Computed values

B2O6PbZr (R-3, No. 148), at 4 GPa; HSE06; a-axis lattice constant: 5.046 angstrom; unit cell dimension c: 16.36 angstrom; crystal density: 5.746 g/cm³; average nearest-neighbor distance: 1.560 angstrom; minimum distance from Pb to its nearest neighbors: 2.572 angstrom; longest Pb–neighbour distance in the first coordination sphere: 2.572 angstrom
hexagonal GeMn3, +0.75% uniaxial strain along [0001]; r2SCAN; a-axis lattice constant: 5.454 angstrom; unit cell dimension c: 4.416 angstrom; crystal density: 6.934 g/cm³; average nearest-neighbor distance: 2.695 angstrom; minimum distance from Mn to its nearest neighbors: 2.693 angstrom; longest Mn–neighbour distance in the first coordination sphere: 2.760 angstrom; vs experiment: unstrained GeMn3 (D0_19, P63/mmc): a = 5.347 Å (composition Mn3.4Ge)
CaPt4Sb4Sr (P4mm, No. 99), +1.5% biaxial strain in the (001) plane; r2SCAN; a-axis lattice constant: 4.751 angstrom; unit cell dimension c: 10.34 angstrom; crystal density: 9.930 g/cm³; average nearest-neighbor distance: 2.802 angstrom; minimum distance from Sb to its nearest neighbors: 2.598 angstrom; longest Sb–neighbour distance in the first coordination sphere: 2.716 angstrom
ordered RhAl1.5In1.5 (Pmc2_1, No. 26); r2SCAN; a-axis lattice constant: 7.946 angstrom; unit cell dimension b: 5.215 angstrom; unit cell dimension c: 7.075 angstrom; crystal density: 7.149 g/cm³; average nearest-neighbor distance: 2.597 angstrom; minimum distance from In to its nearest neighbors: 2.712 angstrom
BiGeLiSe3 (P3m1, No. 156), P3m1 order with 33% unlike pairs; HSE06; a-axis lattice constant: 4.047 angstrom; unit cell dimension c: 10.06 angstrom; crystal density: 6.114 g/cm³; average nearest-neighbor distance: 2.788 angstrom
Al4GeMn4Si3 (I4mm, No. 107), spins ferromagnetic; PBEsol; a-axis lattice constant: 5.394 angstrom; unit cell dimension c: 11.47 angstrom; crystal density: 4.823 g/cm³; average nearest-neighbor distance: 2.445 angstrom
NO3Sr2Ta (Immm, No. 71), -1.5% biaxial strain in the (001) plane; HSE06; a-axis lattice constant: 3.943 angstrom; unit cell dimension b: 3.992 angstrom; unit cell dimension c: 12.77 angstrom; crystal density: 6.909 g/cm³; average nearest-neighbor distance: 2.139 angstrom; minimum distance from N to its nearest neighbors: 1.996 angstrom
BaCu2Se4Si (I222, No. 23), +0.8% uniaxial strain along [100]; HSE06; a-axis lattice constant: 6.516 angstrom; unit cell dimension b: 7.548 angstrom; unit cell dimension c: 8.300 angstrom; crystal density: 4.949 g/cm³; average nearest-neighbor distance: 2.434 angstrom; minimum distance from Ba to its nearest neighbors: 3.387 angstrom; vs experiment: unstrained BaCu2Se4Si (trigonal): density = 5.281 g/cm³ (single crystal, calculated from X-ray cell)
Ag2O4SiZn (Pc, No. 7), +1% biaxial strain in the (010) plane; r2SCAN; a-axis lattice constant: 5.528 angstrom; unit cell dimension b: 5.371 angstrom; unit cell dimension c: 8.870 angstrom; crystal density: 5.935 g/cm³; average nearest-neighbor distance: 1.855 angstrom; minimum distance from Ag to its nearest neighbors: 2.329 angstrom; vs experiment: Ag2O4SiZn (Pc): a = 5.42 Å (powder X-ray diffraction, on the paper's own axes)
ZrTa3C4 (C2/m), +1.6% uniaxial strain along [100]; r2SCAN; a-axis lattice constant: 10.78 angstrom; unit cell dimension b: 3.180 angstrom; unit cell dimension c: 5.525 angstrom; crystal density: 12.15 g/cm³; average nearest-neighbor distance: 2.238 angstrom; minimum distance from Zr to its nearest neighbors: 2.305 angstrom
Co4MoNi2W (Cmmm, No. 65); r2SCAN; a-axis lattice constant: 5.103 angstrom; unit cell dimension b: 6.996 angstrom; unit cell dimension c: 5.104 angstrom; crystal density: 11.54 g/cm³; average nearest-neighbor distance: 2.513 angstrom; minimum distance from Mo to its nearest neighbors: 2.512 angstrom
Co5In2Ni (R3m), -1% biaxial strain in the (10-10) plane; PBEsol; a-axis lattice constant: 2.756 angstrom; unit cell dimension c: 47.99 angstrom; crystal density: 9.307 g/cm³; average nearest-neighbor distance: 2.467 angstrom; minimum distance from Co to its nearest neighbors: 2.380 angstrom; longest Co–neighbour distance in the first coordination sphere: 2.756 angstrom
CrCuGa2Ir2Ti2 (P-4m2, No. 115); PBEsol; a-axis lattice constant: 4.257 angstrom; unit cell dimension c: 6.043 angstrom; crystal density: 11.15 g/cm³; average nearest-neighbor distance: 2.600 angstrom
Pd8Ta (I4/mmm, No. 139); r2SCAN; a-axis lattice constant: 8.292 angstrom; unit cell dimension c: 3.934 angstrom; crystal density: 12.67 g/cm³; average nearest-neighbor distance: 2.720 angstrom
Ag8CuIn3 (P3m1, No. 156); r2SCAN; a-axis lattice constant: 3.008 angstrom; unit cell dimension c: 28.81 angstrom; crystal density: 9.349 g/cm³; average nearest-neighbor distance: 2.855 angstrom
MgNi8 (I4/mmm), no spin; PBEsol; a-axis lattice constant: 7.464 angstrom; unit cell dimension c: 3.510 angstrom; crystal density: 8.389 g/cm³; average nearest-neighbor distance: 2.420 angstrom
AsO6PSc2 (R3m, No. 160); HSE06; a-axis lattice constant: 5.695 angstrom; unit cell dimension c: 15.46 angstrom; crystal density: 3.348 g/cm³; average nearest-neighbor distance: 1.782 angstrom
C2Ge6Si7Sn (R3m, No. 160), -1.6% biaxial strain in the (0001) plane; r2SCAN; a-axis lattice constant: 3.724 angstrom; unit cell dimension c: 74.79 angstrom; crystal density: 4.298 g/cm³; average nearest-neighbor distance: 2.207 angstrom; minimum distance from Ge to its nearest neighbors: 2.322 angstrom; longest Ge–neighbour distance in the first coordination sphere: 2.638 angstrom
Ga6MnNi5 (Immm, No. 71), +1% biaxial strain in the (001) plane; PBEsol (remark: not the ground state); a-axis lattice constant: 4.040 angstrom; unit cell dimension b: 5.993 angstrom; unit cell dimension c: 11.99 angstrom; crystal density: 8.768 g/cm³; average nearest-neighbor distance: 2.468 angstrom; minimum distance from Ga to its nearest neighbors: 2.450 angstrom
BCoNi (Aem2, No. 39), -0.75% biaxial strain in the (100) plane; PBEsol; a-axis lattice constant: 7.009 angstrom; unit cell dimension b: 4.118 angstrom; unit cell dimension c: 6.921 angstrom; crystal density: 8.542 g/cm³; average nearest-neighbor distance: 2.086 angstrom; minimum distance from B to its nearest neighbors: 2.059 angstrom
BaNiCl6 (R-3m), at 2 GPa; r2SCAN; a-axis lattice constant: 9.046 angstrom; unit cell dimension c: 7.757 angstrom; crystal density: 3.704 g/cm³; average nearest-neighbor distance: 2.337 angstrom; minimum distance from Ba to its nearest neighbors: 3.157 angstrom; longest Ba–neighbour distance in the first coordination sphere: 3.878 angstrom
Hf4Ru5Zn (P4/mmm, No. 123); r2SCAN; a-axis lattice constant: 3.216 angstrom; unit cell dimension c: 15.62 angstrom; crystal density: 13.20 g/cm³; average nearest-neighbor distance: 2.732 angstrom
AlGa2P3 (P3m1, No. 156); PBEsol; a-axis lattice constant: 3.852 angstrom; unit cell dimension c: 18.87 angstrom; crystal density: 3.551 g/cm³; average nearest-neighbor distance: 2.357 angstrom
AuIn (Pnma), +1.2% uniaxial strain along [100]; r2SCAN; a-axis lattice constant: 6.939 angstrom; unit cell dimension b: 3.942 angstrom; unit cell dimension c: 6.239 angstrom; crystal density: 12.13 g/cm³; average nearest-neighbor distance: 2.814 angstrom; minimum distance from Au to its nearest neighbors: 2.814 angstrom
Fe2Ni9Pb (P4/mmm, No. 123); PBEsol; a-axis lattice constant: 3.594 angstrom; unit cell dimension c: 10.66 angstrom; crystal density: 10.21 g/cm³; average nearest-neighbor distance: 2.459 angstrom
O (P4_2/mnm, No. 136); r2SCAN+D3(BJ); a-axis lattice constant: 4.561 angstrom; crystal density: 1.481 g/cm³; average nearest-neighbor distance: 1.206 angstrom; vs experiment: O2 (solid): density = 1.36 g/cm³
Ag4Ca3In2 (C2/m, No. 12); r2SCAN; a-axis lattice constant: 11.29 angstrom; unit cell dimension b: 4.771 angstrom; unit cell dimension c: 9.089 angstrom; crystal density: 5.854 g/cm³; average nearest-neighbor distance: 2.922 angstrom; β (conventional cell): 115.2 degrees
Si2WZr2 (P4/mbm, No. 127); r2SCAN; a-axis lattice constant: 6.698 angstrom; unit cell dimension c: 3.796 angstrom; crystal density: 8.239 g/cm³; average nearest-neighbor distance: 2.562 angstrom; minimum distance from Si to its nearest neighbors: 2.424 angstrom; longest Si–neighbour distance in the first coordination sphere: 2.795 angstrom
Br6PtSr (R-3m, No. 166); r2SCAN+D3(BJ); a-axis lattice constant: 11.01 angstrom; unit cell dimension c: 7.579 angstrom; crystal density: 4.769 g/cm³; average nearest-neighbor distance: 2.562 angstrom
3R-NbS2 (R3m, No. 160); r2SCAN+D3(BJ); a-axis lattice constant: 3.329 angstrom; unit cell dimension c: 18.14 angstrom; crystal density: 4.492 g/cm³; average nearest-neighbor distance: 2.470 angstrom; minimum distance from Nb to its nearest neighbors: 2.468 angstrom; longest Nb–neighbour distance in the first coordination sphere: 2.472 angstrom; vs experiment: a = 3.33, c = 17.891 Å (rhombohedral), density = 4.4 g/cm³ (rhombohedral, 298 K)
N4Ti3V (Cmmm, No. 65), -0.75% biaxial strain in the (001) plane; r2SCAN; a-axis lattice constant: 5.892 angstrom; unit cell dimension b: 8.353 angstrom; unit cell dimension c: 2.993 angstrom; crystal density: 5.650 g/cm³; average nearest-neighbor distance: 2.088 angstrom; minimum distance from Ti to its nearest neighbors: 2.087 angstrom
C2CuF6O6S2 (P-1, No. 2), -1% uniaxial strain along [010]; r2SCAN+D3(BJ); a-axis lattice constant: 4.726 angstrom; unit cell dimension b: 4.822 angstrom; unit cell dimension c: 10.54 angstrom; crystal density: 2.903 g/cm³; average nearest-neighbor distance: 1.427 angstrom; minimum distance from S to its nearest neighbors: 1.433 angstrom; vs experiment: C2CuF6O6S2 (P-1): a = 4.99 Å (synchrotron X-ray powder diffraction, on the paper's own axes)